Calculated properties

## strontium metaniobate in Amm2
r²SCAN+U results
atomic volume: 13.8 Å^3/atom
experiment: SrNb2O6 (P21/c): volume = 13.18 Å³/atom (diffraction)

## Ba1 Hg1 Pb1 in P3m1
r²SCAN results
atomic volume: 35.6 Å^3/atom

## S4 Ti1 Yb2 in Cmmm
r²SCAN+U results
energy of the trivalent state relative to the divalent state: 0.24 eV per ion
relative volume decrease for the 2+ → 3+ valence transition: 8.0 %

## ferrous chloride in Pnnm
r²SCAN+U+rVV10 results
max. AM spin splitting: 0.37 eV
average altermagnetic spin splitting: 0.061 eV
energy of the lowest non-altermagnetic order relative to the lowest altermagnetic order: 7.7 meV per magnetic atom